Calculated properties

MoW3GeSi7 (Pm), -1% (010) biaxial strain / PET-OMat-S (machine-learned potential) / E_strain: 4.736 meV/atom / avg. in-plane stress (+ = tension): -5.526 GPa
SiC (P-6m2), uniaxially strained by +2% along [1-100] / GFN1-xTB (tight binding) / average volume per atom: 16.1 Å3/atom; vs measured: unstrained SiC (R3m): volume 10.35 Å³/atom (diffraction)
Ti3HfO8 (Cmmm), -1% (001) biaxial strain / HSE06 / calculated band gap: 3.54 eV
Hf3Sn4GeN8 (Pm), ε_biax = +1% in the (100) plane, all other strains zero / PBE / effective mass of electrons: 0.50 mₑ
Ca2Cl3Br (P-6m2) / HSE06+D4 / calculated Eg (direct): 5.226 eV
AuNi3Ge6 (R-3m) / PBE / ΔEf: -0.17 eV atom⁻¹
FeCl2, freestanding sheet, constrained to the FeBr2 lattice / MS2 / magnetic moment: 1.33 μB per atom
Cs2Ba3Sr3 (R3m) / r2SCAN (remark: doubtful: it includes the strain energy of another functional's geometry) / ΔEf: 0.16 eV atom⁻¹
CdBeSSe (P3m1) / RPBE / ΔEf: -0.49 eV atom⁻¹
NiNa2RbO3 (Pmmn) / r2SCAN / largest local spin magnetic moment μ_spin: 0.850 μB
MoW2S4Se2 (Cm) / GFN1-xTB (tight binding) / hole effective mass (harmonic mean over directions): 0.705 mₑ
Sr2TiPbO6 (Fm-3m) / MACE-MPA-0+D3(BJ) (machine-learned potential) (remark: without LO-TO splitting) / highest phonon wavenumber at q = 0 (without LO–TO splitting): 774 1/cm
MoZrO5 (I4mm), at 4 GPa / HSE06@PBE / calculated Eg (direct): 2.727 eV
MgLi2Sb2O7 (I4/mmm) / SevenNet-l3i5+D3(BJ) (machine-learned potential) / average volume per atom: 11.5 Å3/atom
MoRu (P-6m2) / PBE / average volume per atom: 14.8 Å3/atom
CuAl (Cmmm) / PBE / density of states N(E) averaged over approximately EF ± 0.2 eV: 0.259 states/eV per atom / Fermi velocity averaged over the Fermi surface: 8.625 10⁵ m/s
Sn2GeSi (R3m), uniaxially strained by +2.4% along [11-20] / WC / density of states N(E) averaged over approximately EF ± 0.2 eV: 0.196 states/eV per atom / Fermi velocity averaged over the Fermi surface: 5.005 10⁵ m/s
GaInS2 (P6_3mc), +3% (0001) biaxial strain / PBE0@PBE / calculated Eg (direct): 1.874 eV
T′-CuLa2O4 (I4/mmm), [100] axis strained by +1.5%, remaining dimensions unchanged / PBE+D3 / E_strain: 2.269 meV/atom / σ_uniaxial (tensile > 0): 3.232 GPa
MgO / GLLB-SC / hole effective mass (harmonic mean over directions): 0.789 mₑ
MgGeP2 (I-42d), on the lattice of MgSiP2 / LDA / effective mass of electrons: 0.35 mₑ
ε-FeSi (P2_13) / TPSS / average volume per atom: 10.7 Å3/atom
SrBaHf2O6 (P4/mmm) / PBEsol / ΔEf: -3.48 eV atom⁻¹
SiC4 (R3m), +1% (0001) biaxial strain / PBE / lattice parameter a: 2.805 Å / cell length c: 34.12 Å / calculated density: 3.264 g/cc / average nearest-neighbor distance: 1.622 Å / minimum first-shell distance around C: 1.527 Å / maximum first-shell bond length around carbon: 1.858 Å
AlGa5As6 (Cm), -0.75% (001) biaxial strain / MACE-MPA-0+D3(BJ) (machine-learned potential) / average volume per atom: 22.6 Å3/atom
MoCrC2 (R-3m), ε_biax = +2% in the (0001) plane, all other strains zero / LDA / magnetic moment: 0.45 μB per atom
MoVGe4 (P2_1/m) / PBE / average volume per atom: 16.0 Å3/atom
Al2Pt4RuMn (R-3m) / PET-OMat-S (machine-learned potential) / stiffness matrix element C11: 247.4 GPa / stiffness matrix element C12: 200.7 GPa / stiffness matrix element C13: 129.1 GPa / stiffness matrix element C33: 193.5 GPa / stiffness matrix element C44: 14.71 GPa
Zr2HfPb3O9 (P4/mmm) / mBJ (remark: doubtful) / effective mass of electrons: 0.35 mₑ
NiYSi3 (Cmmm) / PBE / magnetic moment: 0.00 μB per atom
PbMgSb4O12 (P-31m) / AM05 / calculated band gap: 2.32 eV
CoY3B7 (Cmcm) / PBE / ΔEf: -0.57 eV atom⁻¹